Simulation summary

formula  symmetry  system  method  remark  result  measured
4H-SiC  -  +0.75% (0001) biaxial strain  MEAM (force field)  -  cell volume per atom 10.5 Å³/atom  unstrained SiC (27-layer polytype, R3m): volume 10.34 Å³/atom (diffraction)
SnMoS4  -  two-dimensional crystal  BLYP  -  calculated band gap Eg 0.00 eV  -
Ti2SrCaO6  Amm2  -  MACE-MPA-0 (machine-learned potential)  -  cell volume per atom 12.0 Å³/atom  -
GaInPAs  R3m  uniaxial strain ∥ [0001]: -0.75%  PET-OMat-S (machine-learned potential)  -  lowest zone-center optical phonon frequency (negative if imaginary) 51.60 cm-1  -
antiperovskite InSc3C  Pm-3m  -  PBEsol  -  Voigt–Reuss–Hill shear modulus 88.91 GPa; E_VRH 208.6 GPa; C11 233.8 GPa; C12 42.65 GPa; C44 84.72 GPa; Hill-averaged Poisson ratio 0.173  -
MgSiO3  Cm  -  rigid-ion Morse (force field)  doubtful: it relaxed to a cell whose proportions differ from the given one's by over 8%  cell volume per atom 10.1 Å³/atom  MgSiO3 (Pbca): volume 10.42 Å³/atom (diffraction)
rhombohedral perovskite AlLaO3  -  uniaxial strain ∥ [0001]: +3%, transverse dimensions constant  PBEsol  without LO-TO splitting  maximum zone-center phonon frequency (no LO-TO splitting) 724 cm-1  -
Ge7C  P3m1  -  LDA  doubtful  near-Fermi-level density of states (DOS, window half-width ≈ 0.2 eV) 0.095 states/eV per atom  -
CoPtSi4  P4/mmm  -  PBEsol  -  mass density 7.158 g cm⁻³; average nearest-neighbor distance ⟨dNN⟩ 2.349 Å; unit-cell parameter a 3.832 Å; length of lattice vector c 5.789 Å; mean distance d_avg of the 8 nearest atoms from the Pt site 2.486 Å  -
Al5GaAs6  Pm  -  PBEsol  -  unit-cell parameter a 6.951 Å; unit-cell parameter b 4.019 Å; length of lattice vector c 9.832 Å; mass density 3.955 g cm⁻³; average nearest-neighbor distance ⟨dNN⟩ 2.458 Å; angle between the a and c axes of the conventional cell 90.05 deg  -
NbHf3S8  Pm-3m  at a pressure of 4.5 GPa  r2SCAN  -  cell volume per atom 18.8 Å³/atom  -
Al4SbPS3  P-6m2  at a pressure of 4 GPa  PBE  -  relative volume change -5.140 %  -
CsCl-type RhAl  -  -  MACE-MPA-0 (machine-learned potential)  -  cell volume per atom 13.5 Å³/atom  -
GaSe  -  two-dimensional crystal, uniaxial Δa/a0 = +0.5%, with a the shortest lattice vector  r2SCAN  -  strain energy Es 0.109 meV/atom; uniaxial stress (tension positive) 0.388 N/m  -
ReTa  Cmmm  uniaxial strain ∥ [010]: -0.5%  PBE  without LO-TO splitting  maximum zone-center phonon frequency (no LO-TO splitting) 201 cm-1  -
Sn3SeTe2  C2/m  -0.8% uniaxial strain along [010]  PBEsol  -  cell volume per atom 29.4 Å³/atom  -
W2HfN3  P-3m1  -  PET-MAD-S 1.6 (machine-learned potential)  without LO-TO splitting  maximum zone-center phonon frequency (no LO-TO splitting) 550 cm-1  -
TaZnSrO4  I4mm  -  PBEsol  -  cell volume per atom 13.8 Å³/atom  -
WGeSi  I4mm  -1% (001) biaxial strain  PBEsol  -  cell volume per atom 13.9 Å³/atom  -
GaPtMn  P63/mmc  -2.4% (0001) biaxial strain  LDA  -  net spin moment 1.03 μ_B/atom  unstrained GaPtMn (Ni2In type, P63/mmc): saturation moment per atom 0.8767 μB (powder, 4 K, VSM magnetometry)
SnMnNP  P3m1  uniaxial strain ∥ [1-100]: +1%, transverse dimensions constant  MACE-MPA-0 (machine-learned potential)  -  strain energy Es 0.371 meV/atom; uniaxial stress (tension positive) 0.704 GPa  -
rutile (TiO2)  -  -  PBEsol  -  harmonic mean of the directional hole effective masses 3.497 m₀  TiO2 (anatase, I41/amd): hole mass 0.8 m_e (298 K)
wurtzite SiGe  P63mc  -  GW (G0W0 from PBE)  -  calculated band gap Eg 0.91 eV  Si0.5Ge0.5 (alloy, amorphous): optical gap 1.43 eV (film, hydrogenated a-Si,Ge:H, about 50 at.% Ge, magnetron sputtered, Tauc plot)
Zr2PbCaO6  Pmm2  -  HSE06@PBE  -  calculated minimum direct band gap 4.811 eV  -